Computed values

Within HSE06, LuIn2BiTe4 [P2/m] (on the lattice of LaIn2BiTe4) is found to have a computed E_gap of 0.19 eV.
Within HSE06, La2ZrSn2 [Immm] is found to have a computed E_gap of 0.00 eV.
Within HSE06, Mg4MnCd3S4Te4 [No. 8] is found to have a computed E_gap of 2.24 eV.
LaCoNb2O7Cl [No. 123] was studied in PBEsol, where its computed E_gap equals 0.00 eV.
Within HSE06, Sn4SO7 [No. 146] (+3% shear strain between [0001] and [1-100]) is found to have a computed E_gap of 1.47 eV.
Within WC, HgCd3STe3 [R3m] is found to have a computed E_gap of 0.00 eV.
ZnNbVO6 [No. 8] (+1% uniaxial strain along [100]) was studied in HSE06, where its computed E_gap equals 4.00 eV.
Within r²SCAN+D3(BJ), Sb3Se4 [No. 166] is found to have a computed E_gap of 0.00 eV.
NbAg [No. 123] was studied in PBEsol, where its computed E_gap equals 0.00 eV.
alpha-B (+2.4% biaxial strain in the (11-20) plane, other dimensions held) was studied in PBEsol, where its computed E_gap equals 1.26 eV. Experiment gives unstrained B (β (rhombohedral), R-3m) a band gap of 1.6 eV.
Within r²SCAN+D3(BJ), TiSeS4 [No. 10] is found to have a computed E_gap of 0.64 eV.
Within PBEsol, PdNi2B [No. 63] (+0.5% biaxial strain in the (001) plane) is found to have a computed E_gap of 0.00 eV.
Within SCAN0, In2Al10AsP7Sb4 [No. 8] (on the lattice of Ga2Al10AsP7Sb4) is found to have a computed E_gap of 1.54 eV.
Within PBEsol, X2-Y2SiO5 [C2/c] (+1.5% biaxial strain in the (010) plane) is found to have a computed E_gap of 4.75 eV. When unstrained Y2SiO5 (C2/c) is measured, the optical gap is 6.69 eV (8 K).
Within HSE06, AgIn2BiSe2 [No. 119] is found to have a computed E_gap of 0.00 eV.
Within HSE06, Cd2SeTe [No. 115] (+2% uniaxial strain along [100]) is found to have a computed E_gap of 1.01 eV.